Benchmark for Cs2IrCl6 (Fm-3m)

Lattice constant a: calculated: PBEsol 10.11 Å | lab: 10.212 Å